crystal & space group & case & method & remark & result & observed \\
\hline
Sr2ScO3Cl & P4/nmm & -1.5% uniaxial strain along [110] & SevenNet-l3i5+D3(BJ) (machine-learned potential) & - & average volume per atom 17 Å³ per atom & - \\
SnO & Pmn21 & +3.6% shear strain between [100] and [001] & LDA & without LO-TO splitting & highest optical phonon frequency at Γ 479 1/cm & - \\
K$_{2}$MgH$_{3}$F & Immm & -1% biaxial strain in the (001) plane & PBEsol & without LO-TO splitting & highest optical phonon frequency at Γ 1274 1/cm & - \\
GeSb2Se4 & R-3m & -1.5% uniaxial strain along [0001] & r²SCAN+rVV10 & - & calculated minimum direct band gap 0.186 eV & - \\
Cu2FeCl4 & I-42m & - & HSE03 & - & net spin moment 0.0 μB/atom & - \\
Zr$_{5}$Mo & Cmmm & - & HSE06 & - & calculated band gap 0.0 eV & - \\
TaNb$_{2}$MoP$_{4}$ & P3m1 & - & SCAN & - & average volume per atom 15 Å³ per atom & - \\
Pt$_{2}$Cu$_{3}$Ni$_{3}$ & Fmmm & - & PBEsol & - & net spin moment 0.1 μB/atom & - \\
AcSCl & F-43m & -0.5% biaxial strain in the (111) plane & r2SCAN & - & a-axis lattice constant 7.050 Å; D$_{calc}$ 5.585 g/cm³; average nearest-neighbor distance 3.048 Å; distance from chlorine to the closest atom in its first coordination shell 3.049 Å; largest Cl–ligand distance in the first coordination shell 3.062 Å; (111) out-of-plane strain 0.584 % & - \\
Zr$_{2}$AgAl$_{2}$ & P4/mbm & - & HSE06 & - & calculated band gap 0.0 eV & - \\
Au$_{2}$Ag$_{2}$SnSb & I4mm & - & HSE06 & - & density of electronic states g(E) within roughly 0.2 eV on either side of the Fermi level 0.298 states/eV per atom & - \\
Cu$_{2}$CdSiS$_{2}$TeSe & P1 & - & MACE-MPA-0 (machine-learned potential) & - & average volume per atom 23 Å³ per atom & - \\
TaSi$_{2}$C$_{3}$ & P6$_{3}$mc & - & PBEsol & - & B$_{0}$ 214 GPa & - \\
Ag3AuTeSe & R3 & -1.6% biaxial strain in the (0001) plane & revTPSS & - & energy difference ΔE with respect to the unstrained lattice 3.525 meV atom⁻¹; average in-plane stress (tensile positive) -1.499 GPa & - \\
GaAl$_{3}$N$_{3}$As & Pm & - & PBEsol & without LO-TO splitting & highest optical phonon frequency at Γ 707 1/cm & - \\
MoW$_{3}$Ir$_{2}$Cu$_{2}$ & C222 & - & MACE-MPA-0 (machine-learned potential) & - & E$_{form}$ 0.1 eV/atom & - \\
SnPb3SSe3 & Pmm2 & - & PET-OMat-S (machine-learned potential) & - & arithmetic mean of the Voigt and Reuss shear moduli 17.79 GPa; Hill Young's modulus E$_{H}$ 46.67 GPa; maximum zone-centre vibrational frequency of the computational cell 178.2 1/cm; ν$_{H}$ 0.312; longitudinal sound speed in the polycrystalline material 3.004 km s⁻¹; transverse wave speed c$_{T}$ in a polycrystalline solid 1.571 km s⁻¹ & - \\
antifluorite K$_{2}$O & - & - & r2SCAN & - & average volume per atom 22 Å³ per atom & volume = 22.22 Å³/atom (diffraction) \\
Cd$_{2}$SiO$_{4}$ & P-3m1 & on the lattice of Zn2SiO4 & PBEsol & - & calculated minimum direct band gap 2.297 eV & - \\
Ca$_{4}$La$_{3}$YZn$_{4}$ & Cm & - & HISS+SOC & - & calculated band gap 0.0 eV & - \\
Ca$_{3}$S$_{2}$Te & P-3m1 & - & LDA & - & direction-averaged hole mass m$_{h}$ (harmonic mean) 0.427 m₀ & - \\
ZnLaRu$_{2}$Ge$_{2}$ & P4mm & - & HSE06 & - & E$_{form}$ -0.6 eV/atom & - \\
SiGe & Fmmm & at 3 GPa & GFN1-xTB (tight binding) & - & calculated band gap 0.0 eV & Si0.5Ge0.5 (alloy, amorphous): optical gap = 1.43 eV (film, hydrogenated a-Si,Ge:H, about 50 at.% Ge, magnetron sputtered, Tauc plot) \\
rhombohedral KNbO$_{3}$ & R3m & - & HSE06 & - & frequency of the lowest Γ-point optical mode (negative values denote imaginary frequencies) 183.9 1/cm & - \\
AgAuSn & F-43m & - & r2SCAN & - & average volume per atom 22 Å³ per atom & - \\
NbAs & I41md & - & HISS & - & calculated band gap 0.0 eV & band gap = 0 eV (metallic, no gap) \\
Hf$_{4}$SnC$_{2}$As & P-6m2 & - & r2SCAN & - & a-axis lattice constant 3.386 Å; c 13.37 Å; D$_{calc}$ 11.65 g/cm³; average nearest-neighbor distance 2.449 Å & - \\
Nb$_{2}$CrRu & Fm-3m & - & PET-OMAD-S (machine-learned potential) & without LO-TO splitting & highest optical phonon frequency at Γ 246 1/cm & - \\
Pb$_{2}$ZnSnSe$_{4}$ & P2/m & - & PBEsol & - & frequency of the lowest Γ-point optical mode (negative values denote imaginary frequencies) -40.88 1/cm & - \\
BaPtSn & P-6m2 & - & HSE06 & - & average volume per atom 30 Å³ per atom & - \\
Cu$_{4}$MnSe$_{4}$ & I-42m & - & N12 & - & net spin moment 0.3 μB/atom & - \\
SrZn2P2 & P-3m1 & - & r2SCAN & - & calculated minimum direct band gap 1.275 eV & smallest direct gap = 1.89 eV (powder, diffuse reflectance) \\